Computed values

Calculations on HoPt2 (Fd-3m) with vdW-DF3-opt2 yield a formation energy of -1.13 eV atom⁻¹.
Calculations on spinel zinc chromite with PBE+D3 yield a high-frequency dielectric constant ε_∞ of 6.07.
With revPBE+D3, we obtain for CdSb-type zinc monoarsenide a calculated band gap of 0.31 eV. Experiment gives it a band gap of 0.9 eV (diffuse reflectance).
With LDA, we obtain for perovskite rubidium manganese fluoride a spin magnetic moment of Mn of 4.00 Bohr magnetons.
Calculations on AlB2-type niobium diboride (P6/mmm, #191) with PET-OMat (a learned potential that was trained on PBE), at its own relaxed structure and not DFT's yield a V/N of 9.3 Å^3/atom.
With r2SCAN+D4, we obtain for Ba₂B₆O₉(OH)₄ (P2₁, #4) a V/N of 9.8 Å^3/atom. Measurements on Ba2B6O9(OH)4 (P21) find a volume of 9.86 Å³/atom (296 K, diffraction).
Calculations on nantokite (copper(I) chloride) with RPBE yield a formation energy of -0.35 eV atom⁻¹. Measurements on it find a formation enthalpy of -137.2 kJ/mol (nantokite, 298 K).
With SCAN, we obtain for NaCaB₅O₆(OH)₆·5H₂O (P1̄, #2) a rigidity modulus μ of the isotropic aggregate of 19.7 GPa, a polycrystalline elastic modulus E of 51.1 GPa, an isotropic Poisson's ratio of 0.295, an elastic stiffness c11 of 86.8 GPa, an elastic stiffness c12 of 20.3 GPa and an elastic stiffness c13 of 22.0 GPa.